Relaxed structures from a DFT study of Co on As's site in As2Se3 (C2/m)

They can include metastable forms and reference structures, such as a clean host or a free molecule. Learned potentials proposed many of the starting structures, and made any amorphous part.

A periodic cell (As19CoSe30, charge +3, net moment 1 μB), relaxed in DD-RSH-CAM:
50
Lattice="-0.8078 0 9.4708 6.8407 -9.333 0.0162 6.8407 9.333 0.0162" pbc="T T T"
Se 5.04 -5.513 0.301
Se 5.065 -1.215 0.333
Se 5.076 1.174 0.321
Se 5.034 5.494 0.318
Se 11.931 -0.013 0.453
As 2.655 -1.729 1.281
As 2.62 1.749 1.265
As 9.562 -3.742 1.374
As 9.595 -0.006 1.405
As 9.551 3.734 1.38
Se 7.106 -3.678 2.641
Se 7.108 3.687 2.637
Se 7.149 -7.414 2.657
Se 7.118 0.006 2.73
Se 7.146 7.423 2.678
Se 3.337 0.013 3.105
Se 3.443 -3.772 3.24
Se 3.429 3.787 3.194
Se 10.26 -1.885 3.288
Se 10.266 1.842 3.261
As 8.036 -5.593 4.058
As 7.997 -1.879 4.074
As 1.179 -0.012 4.132
As 7.999 1.88 4.071
As 8.04 5.593 4.062
As 4.723 -1.906 5.261
As 4.752 1.922 5.297
As 4.9 -5.599 5.431
As 4.928 5.614 5.445
As 11.772 -0.004 5.532
Se 2.472 -1.832 6.136
Se 2.484 1.875 6.128
Se 9.509 -3.761 6.433
Se 9.481 3.728 6.438
Se 9.538 -0.025 6.455
Se 5.796 -3.682 6.663
Se 5.479 0.003 6.717
Se 5.809 3.699 6.701
Se 5.878 -7.443 6.828
Se 5.869 7.437 6.858
Co 3.153 0.002 7.799
As 3.237 -3.922 8.108
As 3.258 3.89 8.113
As 10.263 -1.81 8.292
As 10.292 1.797 8.304
Se 7.85 -5.506 9.183
Se 7.94 -1.823 9.247
Se 0.937 -0.005 9.203
Se 7.859 5.512 9.194
Se 7.959 1.815 9.271

A periodic cell (As19CoSe30, charge +3, net moment 1 μB), relaxed in DD-RSH-CAM:
50
Lattice="-0.8078 0 9.4708 6.8407 -9.333 0.0162 6.8407 9.333 0.0162" pbc="T T T"
Se 5.04 -5.516 0.299
Se 5.033 5.507 0.312
Se 5.029 -1.19 0.363
Se 5.026 1.208 0.371
Se 11.928 0 0.457
As 2.646 -1.728 1.307
As 2.62 1.748 1.305
As 9.549 -3.747 1.363
As 9.597 -0.002 1.4
As 9.544 3.738 1.367
Se 7.099 -3.688 2.631
Se 7.105 3.686 2.627
Se 7.122 -7.42 2.703
Se 7.107 -0.003 2.72
Se 7.129 7.412 2.713
Se 3.298 0.01 3.133
Se 3.439 -3.802 3.212
Se 3.423 3.802 3.195
Se 10.258 -1.874 3.255
Se 10.264 1.848 3.258
As 8.027 -5.587 4.065
As 7.994 -1.882 4.057
As 7.998 1.875 4.054
As 8.042 5.58 4.074
As 1.143 -0.018 4.163
As 4.76 -1.917 5.255
As 4.779 1.912 5.288
As 4.927 -5.609 5.438
As 11.787 -0.005 5.519
As 4.95 5.604 5.455
Se 2.493 -1.875 6.097
Se 2.505 1.89 6.108
Se 9.518 -3.74 6.432
Se 9.552 -0.012 6.432
Se 9.504 3.732 6.432
Se 5.82 -3.687 6.671
Se 5.534 -0.009 6.676
Se 5.825 3.69 6.708
Se 5.89 -7.452 6.834
Se 5.899 7.446 6.84
Co 3.102 0.003 7.788
As 3.261 -3.922 8.107
As 3.261 3.908 8.106
As 10.274 -1.804 8.284
As 10.284 1.801 8.288
Se 7.857 -5.521 9.179
Se 7.952 -1.808 9.237
Se 7.95 1.809 9.248
Se 7.87 5.515 9.185
Se 0.868 0 9.287

A periodic cell (As19CoSe30), relaxed in DD-RSH-CAM:
50
Lattice="-0.8078 0 9.4708 6.8407 -9.333 0.0162 6.8407 9.333 0.0162" pbc="T T T"
Se 4.992 -1.712 0.127
Se 4.994 1.713 0.127
Se 5.033 -5.57 0.317
Se 11.855 0 0.33
Se 5.036 5.57 0.313
As 9.595 -3.743 1.314
As 2.766 -1.822 1.253
As 9.576 0.003 1.343
As 2.767 1.823 1.253
As 9.592 3.746 1.317
Se 7.115 -7.464 2.705
Se 7.081 -3.76 2.739
Se 7.078 3.757 2.737
Se 7.112 7.465 2.704
Se 7.084 -0.001 2.755
Se 3.45 -0.003 3.236
Se 3.47 -3.729 3.29
Se 10.276 -1.874 3.256
Se 10.273 1.872 3.254
Se 3.474 3.724 3.296
As 1.196 -0.001 4.036
As 8.065 -5.632 4.108
As 8.034 -1.895 4.092
As 8.031 1.892 4.09
As 8.062 5.63 4.104
As 4.755 -5.598 5.377
As 4.764 -1.893 5.354
As 11.621 0 5.443
As 4.763 1.89 5.351
As 4.751 5.598 5.372
Se 9.394 -3.729 6.339
Se 9.396 3.729 6.34
Se 2.613 -1.749 6.435
Se 9.417 0 6.385
Se 2.611 1.748 6.434
Se 5.764 -3.723 6.717
Se 5.762 3.722 6.712
Se 5.752 -7.459 6.757
Se 5.751 7.458 6.754
Se 5.49 -0.003 6.854
Co 3.371 0.001 8.018
As 3.373 -3.708 8.164
As 10.201 -1.874 8.188
As 10.2 1.872 8.189
As 3.374 3.705 8.161
Se 1.219 -0.001 9.147
Se 7.911 -5.631 9.204
Se 7.899 -1.891 9.241
Se 7.897 1.885 9.24
Se 7.91 5.627 9.202

A periodic cell (As19CoSe30, charge -2), relaxed in DD-RSH-CAM:
50
Lattice="-0.8078 0 9.4708 6.8407 -9.333 0.0162 6.8407 9.333 0.0162" pbc="T T T"
Se 5.012 -1.727 0.038
Se 5.013 1.718 0.071
Se 11.838 0.015 0.288
Se 5.016 5.535 0.301
Se 5.002 -5.682 0.376
As 2.769 1.833 1.173
As 2.804 -1.831 1.289
As 9.565 3.753 1.268
As 9.669 -3.593 1.488
As 9.582 -0.125 1.568
Se 7.26 7.507 2.716
Se 7.189 -7.472 2.816
Se 7.089 -0.026 2.841
Se 7.047 -3.777 2.888
Se 7.083 3.766 2.865
Se 10.497 -1.882 3.059
Se 3.564 -3.743 3.207
Se 3.623 -0.016 3.178
Se 10.284 1.813 3.345
Se 3.541 3.722 3.4
As 1.405 -0.014 4.065
As 8.214 5.657 4.143
As 8.123 -5.633 4.226
As 8.069 1.94 4.21
As 7.58 -1.878 4.38
As 5.154 -1.887 5.206
As 4.698 -5.612 5.327
As 4.762 1.921 5.3
As 4.65 5.602 5.396
As 11.454 -0.002 5.455
Se 9.317 3.751 6.231
Se 9.296 -3.749 6.376
Se 2.623 1.713 6.36
Se 9.264 -0.036 6.456
Se 2.423 -1.746 6.572
Se 5.687 -7.478 6.683
Se 5.754 -3.759 6.696
Se 5.746 3.764 6.669
Se 5.526 -0.034 6.814
Se 5.648 7.486 6.774
As 3.254 -3.524 7.989
Co 3.372 -0.015 7.975
As 10.143 -1.825 8.199
As 3.305 3.734 8.183
As 10.134 1.887 8.334
Se 1.246 -0.001 9.146
Se 7.881 -5.744 9.151
Se 7.848 1.936 9.242
Se 7.876 5.618 9.271
Se 7.866 -1.916 9.354

A periodic cell (As19CoSe30, charge -2, net moment 2 μB), relaxed in DD-RSH-CAM:
50
Lattice="-0.8078 0 9.4708 6.8407 -9.333 0.0162 6.8407 9.333 0.0162" pbc="T T T"
Se 5.074 -1.878 0.184
Se 5.064 1.875 0.212
Se 11.78 -0.001 0.348
Se 4.98 5.599 0.333
Se 4.995 -5.688 0.356
As 2.769 1.827 1.202
As 2.804 -1.822 1.295
As 9.558 3.766 1.279
As 9.577 -3.605 1.45
As 9.501 -0.1 1.486
Se 7.021 -3.801 2.805
Se 7.012 -0.013 2.781
Se 7.227 7.473 2.815
Se 7.18 -7.476 2.862
Se 7.099 3.772 2.872
Se 10.261 -1.881 3.106
Se 3.608 -0.024 3.238
Se 3.575 -3.766 3.266
Se 10.265 1.798 3.299
Se 3.521 3.785 3.36
As 1.373 -0.011 4.127
As 8.131 -5.626 4.231
As 7.569 -1.892 4.22
As 8.06 1.929 4.193
As 8.216 5.619 4.211
As 4.703 -5.632 5.308
As 5.004 -1.876 5.254
As 4.76 1.935 5.273
As 4.708 5.602 5.396
As 11.565 -0.007 5.469
Se 9.341 3.696 6.229
Se 9.343 -3.703 6.348
Se 2.597 1.841 6.266
Se 2.57 -1.856 6.405
Se 9.341 -0.045 6.375
Se 5.723 -7.476 6.705
Se 5.759 -3.766 6.672
Se 5.704 0.012 6.697
Se 5.772 3.768 6.662
Se 5.684 7.472 6.82
Co 3.426 0.014 8.032
As 3.334 -3.57 8.055
As 10.127 -1.847 8.177
As 3.345 3.741 8.226
As 10.147 1.858 8.311
Se 7.898 -5.745 9.158
Se 7.853 1.944 9.219
Se 7.899 5.648 9.233
Se 7.831 -1.905 9.273
Se 1.111 -0.016 9.261

A periodic cell (As19CoSe30, charge -3, net moment 3 μB), relaxed in DD-RSH-CAM:
50
Lattice="-0.8078 0 9.4708 6.8407 -9.333 0.0162 6.8407 9.333 0.0162" pbc="T T T"
Se 5.027 -1.859 0.157
Se 5.052 1.843 0.193
Se 5.022 -5.693 0.35
Se 11.819 -0.004 0.325
Se 5 5.574 0.309
As 2.772 1.835 1.189
As 2.804 -1.822 1.303
As 9.581 3.719 1.277
As 9.619 -3.597 1.492
As 9.575 -0.145 1.504
Se 7.011 -0.005 2.729
Se 7.023 -3.802 2.77
Se 7.211 -7.482 2.903
Se 7.13 3.751 2.87
Se 7.277 7.474 2.913
Se 10.374 -1.884 3.057
Se 3.676 0.002 3.211
Se 3.627 -3.757 3.302
Se 10.273 1.758 3.317
Se 3.535 3.803 3.329
As 8.028 1.886 4.142
As 8.149 -5.597 4.214
As 1.466 -0.001 4.164
As 7.346 -1.885 4.256
As 8.291 5.647 4.302
As 4.946 -1.867 5.099
As 4.715 -5.608 5.311
As 4.815 1.92 5.277
As 4.703 5.615 5.427
As 11.53 0.004 5.489
Se 2.628 1.847 6.222
Se 9.356 3.686 6.239
Se 9.34 -3.709 6.376
Se 9.324 -0.038 6.418
Se 2.282 -1.852 6.502
Se 5.702 -3.714 6.626
Se 5.669 0.005 6.648
Se 5.737 -7.484 6.723
Se 5.789 3.777 6.678
Se 5.66 7.475 6.83
As 3.238 -3.53 7.99
Co 3.387 -0.001 7.974
As 10.121 -1.845 8.171
As 3.359 3.747 8.224
As 10.18 1.866 8.313
Se 7.904 -5.775 9.132
Se 7.872 1.972 9.217
Se 7.842 -1.901 9.287
Se 1.097 -0.027 9.291
Se 7.883 5.619 9.314

A periodic cell (As19CoSe30, charge +4), relaxed in DD-RSH-CAM with forces of up to 0.12 eV/Å left:
50
Lattice="-0.8078 0 9.4708 6.8407 -9.333 0.0162 6.8407 9.333 0.0162" pbc="T T T"
Se 5.027 -1.185 0.165
Se 5.031 1.178 0.167
Se 5.024 -5.553 0.319
Se 5.029 5.512 0.331
Se 11.938 -0.019 0.428
As 2.647 -1.77 1.283
As 2.626 1.784 1.268
As 9.583 -3.696 1.366
As 9.581 -0.004 1.401
As 9.567 3.688 1.368
Se 7.206 -7.424 2.601
Se 7.087 -3.7 2.65
Se 7.208 7.443 2.613
Se 7.09 0.006 2.698
Se 7.074 3.711 2.655
Se 3.344 0.019 3.089
Se 10.239 1.893 3.249
Se 3.398 3.776 3.229
Se 3.423 -3.766 3.262
Se 10.233 -1.913 3.265
As 8.007 -5.577 4.048
As 8.022 5.583 4.045
As 7.967 -1.869 4.059
As 1.202 0 4.13
As 7.972 1.881 4.055
As 4.738 -1.916 5.298
As 4.75 1.929 5.317
As 4.909 -5.6 5.453
As 4.926 5.608 5.46
As 11.8 -0.01 5.556
Se 2.528 -1.759 6.263
Se 2.532 1.773 6.271
Se 9.498 -3.779 6.431
Se 9.553 -0.032 6.443
Se 9.477 3.743 6.442
Se 5.797 -3.7 6.704
Se 5.803 3.707 6.727
Se 5.887 -7.45 6.846
Se 5.381 0.009 6.771
Se 5.88 7.434 6.873
Co 3.201 0.002 7.815
As 3.24 -3.939 8.123
As 3.252 3.905 8.121
As 10.276 -1.803 8.285
As 10.294 1.778 8.285
Se 7.844 -5.517 9.197
Se 1.035 -0.002 9.162
Se 7.853 5.535 9.204
Se 7.942 -1.841 9.251
Se 7.959 1.832 9.254

A periodic cell (As19CoSe30, charge +4, net moment 2 μB), relaxed in DD-RSH-CAM:
50
Lattice="-0.8078 0 9.4708 6.8407 -9.333 0.0162 6.8407 9.333 0.0162" pbc="T T T"
Se 5.027 -5.518 0.299
Se 5.029 5.499 0.31
Se 5.036 -1.191 0.372
Se 5.063 1.185 0.358
Se 11.916 -0.003 0.451
As 2.634 -1.757 1.308
As 2.639 1.772 1.302
As 9.544 -3.724 1.36
As 9.575 -0.003 1.381
As 9.536 3.719 1.358
Se 7.197 -7.412 2.649
Se 7.094 -3.676 2.626
Se 7.098 3.673 2.623
Se 7.099 -0.002 2.708
Se 7.181 7.412 2.666
Se 3.315 -0.006 3.1
Se 3.414 -3.821 3.209
Se 10.246 -1.872 3.221
Se 10.248 1.857 3.217
Se 3.409 3.824 3.206
As 7.983 -1.869 4.049
As 7.988 1.862 4.047
As 8.014 -5.558 4.053
As 8.02 5.554 4.053
As 1.181 -0.006 4.172
As 4.777 -1.899 5.282
As 4.804 1.91 5.287
As 4.94 -5.606 5.473
As 4.954 5.61 5.483
As 11.811 -0.004 5.566
Se 2.502 -1.87 6.102
Se 2.521 1.873 6.073
Se 9.508 -3.74 6.427
Se 9.559 -0.016 6.435
Se 9.498 3.725 6.422
Se 5.804 -3.685 6.719
Se 5.555 0.005 6.692
Se 5.816 3.692 6.736
Se 5.891 -7.445 6.886
Se 5.894 7.442 6.895
Co 3.112 0.016 7.783
As 3.23 -3.925 8.098
As 3.247 3.916 8.105
As 10.273 -1.804 8.282
As 10.284 1.802 8.29
Se 7.844 -5.536 9.189
Se 7.933 -1.816 9.228
Se 7.937 1.806 9.236
Se 7.838 5.517 9.186
Se 0.862 0.005 9.325

A periodic cell (As19CoSe30, charge -4), relaxed in DD-RSH-CAM:
50
Lattice="-0.8078 0 9.4708 6.8407 -9.333 0.0162 6.8407 9.333 0.0162" pbc="T T T"
Se 4.934 5.668 0.248
Se 5.113 -5.828 0.423
Se 5.248 -1.779 0.443
Se 11.723 -0.116 0.353
Se 5.111 2.076 0.584
As 9.438 0.006 1.19
As 2.852 -1.838 1.268
As 2.817 1.71 1.305
As 9.722 3.754 1.389
As 9.269 -3.777 1.465
Se 7.046 -3.649 2.647
Se 7.113 3.758 2.638
Se 7.069 -7.477 2.746
Se 7.228 7.378 2.748
Se 6.962 0.081 2.764
Se 10.118 -1.85 3.148
Se 3.597 -3.832 3.184
Se 3.585 0.011 3.178
Se 10.228 1.803 3.201
Se 3.35 3.784 3.168
As 8.168 5.507 4.03
As 7.911 -1.85 4.058
As 8.008 1.888 4.059
As 1.378 -0.099 4.164
As 8.059 -5.893 4.25
As 4.669 2.035 5.304
As 4.723 5.69 5.342
As 11.608 -0.032 5.37
As 4.941 -5.64 5.452
Se 2.362 -1.778 5.867
As 4.822 -1.742 6.006
Se 2.353 1.961 5.989
Se 9.376 0.011 6.187
Se 9.36 -3.719 6.262
Se 9.54 3.744 6.363
Se 5.741 3.849 6.594
Se 5.83 -7.618 6.702
Se 5.733 7.472 6.727
Se 6.049 -4.09 6.824
Se 5.292 0.519 7.041
Co 3.472 -1.094 7.852
As 10.039 -1.91 8.114
As 10.195 1.967 8.197
As 3.575 -3.4 8.265
As 3.379 3.729 8.462
Se 1.493 -0.123 9.028
Se 7.756 -1.836 9.062
Se 7.908 1.944 9.099
Se 7.873 -5.681 9.229
Se 8.1 5.65 9.2

A periodic cell (As19CoSe30, charge -4, net moment 2 μB), relaxed in DD-RSH-CAM with forces of up to 0.12 eV/Å left:
50
Lattice="-0.8078 0 9.4708 6.8407 -9.333 0.0162 6.8407 9.333 0.0162" pbc="T T T"
Se 5.124 -1.698 0.108
Se 5.038 -5.639 0.346
Se 5.08 1.85 0.321
Se 11.756 -0.074 0.404
Se 4.931 5.641 0.352
As 2.768 -1.882 1.097
As 9.604 3.948 1.197
As 9.462 -3.701 1.296
As 9.53 0.106 1.315
As 2.696 1.809 1.465
Se 7.1 -7.306 2.596
Se 6.982 -3.655 2.726
Se 7.029 3.716 2.696
Se 6.959 0.046 2.829
Se 7.188 7.382 2.863
Se 3.509 -3.854 3.131
Se 10.157 -1.871 3.135
Se 10.227 1.797 3.173
Se 3.391 3.811 3.252
Se 3.565 -0.101 3.409
As 7.952 -5.607 4.024
As 7.965 -1.856 4.109
As 8.013 1.907 4.079
As 8.123 5.491 4.063
As 1.377 -0.163 4.311
As 4.705 1.815 5.276
As 11.608 -0.109 5.363
As 5.13 -5.657 5.474
As 4.849 5.541 5.458
As 4.376 -2.062 5.702
Se 2.091 -1.664 6.18
Se 9.703 3.674 6.247
Se 9.452 -3.736 6.288
Se 9.393 -0.045 6.277
Se 2.532 1.896 6.291
Se 5.893 -7.699 6.644
Se 5.506 0.01 6.703
Se 5.796 3.688 6.717
Se 5.711 7.463 6.808
Se 6.274 -4.237 7.067
As 4.075 -3.445 7.804
As 10.04 -1.87 8.105
Co 3.283 0.149 8.051
As 10.223 1.999 8.217
As 3.442 3.655 8.348
Se 7.927 1.901 9.029
Se 7.784 -1.917 9.115
Se 7.969 5.698 9.129
Se 7.951 -5.814 9.298
Se 0.997 0.018 9.302

A periodic cell (As19CoSe30, charge +1, net moment 3 μB), relaxed in DD-RSH-CAM:
50
Lattice="-0.8078 0 9.4708 6.8407 -9.333 0.0162 6.8407 9.333 0.0162" pbc="T T T"
Se 4.991 -5.631 0.28
Se 5.046 -1.884 0.259
Se 11.816 -0.003 0.31
Se 5.045 1.888 0.255
Se 4.993 5.63 0.275
As 9.534 -3.741 1.323
As 2.778 -1.834 1.29
As 9.518 -0.001 1.298
As 2.779 1.837 1.29
As 9.535 3.74 1.324
Se 7.064 -3.763 2.687
Se 7.034 -0.001 2.662
Se 7.061 3.761 2.689
Se 7.138 -7.478 2.761
Se 7.135 7.473 2.76
Se 3.45 -3.756 3.21
Se 10.211 -1.862 3.17
Se 3.475 -0.003 3.247
Se 10.21 1.86 3.168
Se 3.451 3.752 3.211
As 7.969 -1.875 4.027
As 7.968 1.871 4.027
As 8.06 -5.605 4.108
As 1.236 -0.003 4.109
As 8.058 5.6 4.106
As 4.839 -5.601 5.44
As 4.825 -1.872 5.406
As 11.687 0.002 5.446
As 4.828 1.873 5.404
As 4.841 5.604 5.439
Se 9.451 -3.708 6.299
Se 2.617 -1.86 6.322
Se 9.447 -0.001 6.284
Se 2.618 1.855 6.316
Se 9.45 3.707 6.306
Se 5.782 -7.482 6.812
Se 5.782 -3.734 6.801
Se 5.672 0 6.81
Se 5.779 3.733 6.804
Se 5.78 7.484 6.814
Co 3.369 0 8.103
As 3.374 -3.701 8.182
As 10.163 -1.87 8.163
As 10.165 1.869 8.165
As 3.375 3.702 8.178
Se 7.894 -5.686 9.23
Se 7.862 -1.896 9.194
Se 7.864 1.889 9.194
Se 7.895 5.682 9.227
Se 1.052 0.001 9.292

A periodic cell (As19CoSe30, charge +1, net moment 1 μB), relaxed in DD-RSH-CAM:
50
Lattice="-0.8078 0 9.4708 6.8407 -9.333 0.0162 6.8407 9.333 0.0162" pbc="T T T"
Se 5.04 -1.868 0.232
Se 5.044 1.88 0.219
Se 5.019 -5.589 0.291
Se 11.853 -0.001 0.319
Se 5.02 5.595 0.277
As 9.574 -3.748 1.341
As 2.769 -1.822 1.276
As 9.536 -0.003 1.312
As 2.774 1.82 1.275
As 9.57 3.746 1.338
Se 7.114 -7.459 2.719
Se 7.094 -3.767 2.674
Se 7.039 -0.001 2.673
Se 7.09 3.759 2.667
Se 7.112 7.453 2.711
Se 10.237 -1.863 3.236
Se 3.449 -0.015 3.227
Se 10.236 1.866 3.225
Se 3.449 -3.761 3.253
Se 3.459 3.752 3.263
As 7.976 -1.884 4.029
As 1.187 -0.006 4.049
As 7.976 1.88 4.026
As 8.063 -5.617 4.101
As 8.055 5.609 4.093
As 4.788 -5.593 5.415
As 4.779 -1.879 5.387
As 4.794 1.883 5.381
As 4.782 5.6 5.399
As 11.695 0.006 5.462
Se 9.424 -3.705 6.339
Se 2.586 -1.866 6.35
Se 9.461 0.011 6.34
Se 2.596 1.853 6.333
Se 9.427 3.713 6.35
Se 5.777 -7.449 6.798
Se 5.744 -3.727 6.782
Se 5.606 0.001 6.823
Se 5.749 3.737 6.768
Se 5.773 7.456 6.788
Co 3.387 0.002 8.066
As 3.367 -3.705 8.183
As 10.203 -1.872 8.178
As 10.204 1.871 8.186
As 3.371 3.706 8.173
Se 7.914 -5.638 9.232
Se 7.888 -1.91 9.228
Se 1.124 -0.002 9.238
Se 7.887 1.89 9.226
Se 7.905 5.625 9.226

A periodic cell (As19CoSe30, charge +1, net moment 3 μB), relaxed in DD-RSH-CAM:
50
Lattice="-0.8078 0 9.4708 6.8407 -9.333 0.0162 6.8407 9.333 0.0162" pbc="T T T"
Se 5.039 -1.882 0.243
Se 5.037 1.911 0.235
Se 5.018 -5.598 0.289
Se 11.839 -0.001 0.323
Se 5.015 5.613 0.271
As 9.571 -3.739 1.346
As 2.759 -1.832 1.285
As 9.524 -0.005 1.306
As 2.756 1.833 1.285
As 9.567 3.74 1.336
Se 7.119 -7.455 2.732
Se 7.097 -3.773 2.674
Se 7.026 -0.004 2.669
Se 7.089 3.76 2.662
Se 7.121 7.443 2.714
Se 3.446 -3.774 3.249
Se 10.234 -1.859 3.226
Se 3.458 -0.02 3.223
Se 10.231 1.864 3.21
Se 3.456 3.759 3.263
As 7.975 -1.882 4.023
As 7.971 1.876 4.017
As 8.065 -5.612 4.114
As 1.198 -0.009 4.05
As 8.055 5.601 4.098
As 4.795 -5.596 5.422
As 4.803 -1.884 5.385
As 4.807 1.88 5.383
As 4.785 5.6 5.403
As 11.702 0.008 5.465
Se 9.424 -3.693 6.328
Se 2.6 -1.876 6.332
Se 9.463 0.02 6.325
Se 2.601 1.861 6.324
Se 9.433 3.711 6.346
Se 5.786 -7.45 6.803
Se 5.755 -3.734 6.787
Se 5.679 -0.006 6.774
Se 5.755 3.74 6.772
Se 5.779 7.46 6.79
Co 3.377 0.002 8.085
As 3.369 -3.711 8.185
As 10.195 -1.866 8.17
As 10.2 1.866 8.18
As 3.365 3.719 8.175
Se 7.905 -5.637 9.239
Se 7.882 -1.912 9.22
Se 7.883 1.883 9.214
Se 7.901 5.625 9.223
Se 1.054 -0.002 9.299

A periodic cell (As19CoSe30, net moment 4 μB), relaxed in DD-RSH-CAM:
50
Lattice="-0.8078 0 9.4708 6.8407 -9.333 0.0162 6.8407 9.333 0.0162" pbc="T T T"
Se 5.048 -1.869 0.237
Se 5.051 1.875 0.238
Se 5.002 -5.596 0.294
Se 11.823 0.001 0.33
Se 5.003 5.605 0.289
As 9.562 -3.743 1.344
As 2.767 -1.812 1.266
As 9.525 0.003 1.313
As 2.767 1.818 1.272
As 9.559 3.745 1.341
Se 7.083 -3.758 2.708
Se 7.02 -0.001 2.69
Se 7.077 3.753 2.705
Se 7.13 -7.464 2.767
Se 7.132 7.463 2.766
Se 10.239 -1.857 3.225
Se 3.481 -0.007 3.241
Se 10.235 1.858 3.215
Se 3.474 -3.768 3.259
Se 3.478 3.761 3.265
As 7.988 -1.872 4.045
As 7.983 1.871 4.043
As 8.084 -5.607 4.122
As 1.234 -0.002 4.095
As 8.082 5.602 4.118
As 4.777 -5.612 5.404
As 4.781 -1.88 5.36
As 11.673 0.002 5.446
As 4.785 1.878 5.363
As 4.773 5.609 5.394
Se 9.412 -3.704 6.332
Se 2.585 -1.863 6.313
Se 9.446 0.003 6.331
Se 2.588 1.855 6.318
Se 9.412 3.707 6.334
Se 5.762 -3.739 6.735
Se 5.763 3.74 6.734
Se 5.78 -7.471 6.784
Se 5.657 -0.004 6.758
Se 5.775 7.471 6.778
Co 3.382 0 8.072
As 3.378 -3.703 8.182
As 10.184 -1.872 8.173
As 10.185 1.868 8.174
As 3.381 3.699 8.183
Se 7.912 -5.64 9.226
Se 7.885 -1.898 9.21
Se 7.882 1.882 9.208
Se 7.912 5.634 9.219
Se 1.066 0.001 9.256

A periodic cell (As19CoSe30, charge -2, net moment 2 μB), relaxed in DD-RSH-CAM:
50
Lattice="-0.8078 0 9.4708 6.8407 -9.333 0.0162 6.8407 9.333 0.0162" pbc="T T T"
Se 5.031 -1.868 0.226
Se 5.044 1.856 0.244
Se 4.975 -5.61 0.315
Se 4.99 5.622 0.332
Se 11.772 0.013 0.36
As 9.552 -3.767 1.35
As 2.758 -1.809 1.256
As 9.474 0 1.315
As 2.77 1.808 1.263
As 9.53 3.771 1.356
Se 7.06 -3.81 2.719
Se 7.018 -0.004 2.718
Se 7.071 3.81 2.737
Se 7.145 -7.47 2.774
Se 7.147 7.476 2.793
Se 3.484 -3.778 3.227
Se 10.189 -1.858 3.198
Se 3.514 0.005 3.212
Se 10.189 1.853 3.194
Se 3.473 3.78 3.231
As 7.943 -1.894 4.023
As 7.95 1.898 4.034
As 8.082 -5.613 4.1
As 1.279 0.004 4.078
As 8.105 5.623 4.122
As 4.806 -5.635 5.44
As 4.853 -1.905 5.394
As 4.871 1.902 5.4
As 4.83 5.63 5.441
As 11.675 -0.001 5.481
Se 9.445 -3.7 6.319
Se 2.636 -1.857 6.278
Se 9.435 -0.009 6.319
Se 2.656 1.868 6.307
Se 9.419 3.693 6.299
Se 5.774 -3.759 6.748
Se 5.689 -0.005 6.747
Se 5.809 3.756 6.739
Se 5.752 -7.486 6.801
Se 5.771 7.486 6.794
Co 3.404 0 8.049
As 3.368 -3.718 8.193
As 10.135 -1.878 8.195
As 10.123 1.857 8.199
As 3.385 3.698 8.19
Se 7.918 -5.655 9.178
Se 7.85 -1.895 9.178
Se 1.087 0 9.23
Se 7.835 1.886 9.189
Se 7.892 5.652 9.193

A periodic cell (As19CoSe30, charge -3, net moment 1 μB), relaxed in DD-RSH-CAM:
50
Lattice="-0.8078 0 9.4708 6.8407 -9.333 0.0162 6.8407 9.333 0.0162" pbc="T T T"
Se 5.018 -1.791 0.11
Se 5.066 1.877 0.181
Se 4.968 -5.534 0.286
Se 11.823 0.033 0.305
Se 5.046 5.727 0.345
As 2.75 -1.802 1.149
As 9.607 -3.715 1.246
As 2.831 1.852 1.288
As 9.567 0.143 1.487
As 9.543 3.608 1.507
Se 7.03 -0.02 2.742
Se 7.26 -7.44 2.839
Se 7.032 3.765 2.793
Se 7.13 -3.744 2.854
Se 7.203 7.53 2.903
Se 10.368 1.9 3.033
Se 3.674 0.022 3.186
Se 3.525 -3.789 3.306
Se 10.295 -1.759 3.326
Se 3.614 3.774 3.273
As 1.461 0.048 4.137
As 8.249 -5.614 4.211
As 8.058 -1.876 4.155
As 7.384 1.87 4.269
As 8.176 5.674 4.256
As 4.971 1.857 5.11
As 4.77 -1.922 5.234
As 4.716 5.608 5.299
As 4.667 -5.613 5.405
As 11.523 0.013 5.466
Se 2.568 -1.847 6.144
Se 9.372 -3.688 6.245
Se 9.325 0.041 6.406
Se 9.296 3.72 6.351
Se 2.342 1.811 6.542
Se 5.719 3.709 6.623
Se 5.738 -3.766 6.651
Se 5.591 -0.022 6.667
Se 5.738 7.503 6.693
Se 5.645 -7.442 6.817
Co 3.366 0.023 7.978
As 3.292 3.512 7.997
As 3.303 -3.757 8.202
As 10.118 1.862 8.193
As 10.184 -1.858 8.282
Se 7.853 5.789 9.119
Se 7.882 -1.963 9.184
Se 1.126 0.059 9.241
Se 7.908 -5.597 9.291
Se 7.819 1.887 9.292

A periodic cell (As19CoSe30, charge -3, net moment 3 μB), relaxed in DD-RSH-CAM:
50
Lattice="-0.8078 0 9.4708 6.8407 -9.333 0.0162 6.8407 9.333 0.0162" pbc="T T T"
Se 5.037 1.855 0.138
Se 5.03 -1.836 0.173
Se 4.968 -5.556 0.285
Se 11.817 0.035 0.302
Se 5.045 5.724 0.336
As 2.753 -1.817 1.18
As 9.609 -3.711 1.256
As 2.806 1.846 1.285
As 9.566 0.151 1.48
As 9.564 3.596 1.485
Se 7.024 -0.006 2.735
Se 7.024 3.802 2.778
Se 7.272 -7.437 2.868
Se 7.146 -3.743 2.856
Se 7.199 7.522 2.909
Se 10.36 1.898 3.038
Se 3.671 0.014 3.194
Se 3.511 -3.795 3.313
Se 10.307 -1.748 3.316
Se 3.623 3.776 3.29
As 8.065 -1.871 4.145
As 1.464 0.04 4.151
As 8.149 5.644 4.236
As 8.266 -5.612 4.255
As 7.365 1.886 4.254
As 4.966 1.859 5.088
As 4.786 -1.923 5.238
As 4.711 5.608 5.29
As 4.663 -5.605 5.417
As 11.53 0.004 5.467
Se 9.365 -3.674 6.238
Se 2.6 -1.822 6.186
Se 9.323 0.04 6.389
Se 9.295 3.722 6.36
Se 2.304 1.853 6.496
Se 5.656 -0.015 6.623
Se 5.699 3.706 6.621
Se 5.762 -3.765 6.652
Se 5.746 7.504 6.695
Se 5.641 -7.443 6.824
Co 3.382 0.015 7.964
As 3.264 3.525 7.967
As 3.325 -3.746 8.217
As 10.115 1.86 8.164
As 10.19 -1.855 8.282
Se 7.869 5.793 9.124
Se 7.883 -1.967 9.191
Se 7.894 -5.601 9.304
Se 1.086 0.044 9.282
Se 7.813 1.889 9.282
